Computed values

Q: What does HISS give for a neutral P vacancy defect (site 2 of 2) in KP₂BiS₆ (space group P2₁) (40-atom host supercell)?
A: The calculated largest eigenvalue gap in the neighborhood of the Fermi level is 2.107 eV, the calculated HOMO-LUMO energy gap ΔEHL is 2.107 eV, the net spin magnetic moment per cell is 1 μB and the largest atomic spin magnetic moment is 0.527 μB.
As measured, KP2BiS6 (P21) has an optical gap of 2.3 eV (give or take 0.1, at room temperature, by diffuse reflectance, on a powder).